Simulation summary

In the lab, CaSnO3 (R-3) shows a volume of 13.29 Å³/atom (diffraction).
Task: estimate the r2SCAN result for ilmenite-type CaSnO$_3$.
Answer: mean atomic volume 13 Å³ per atom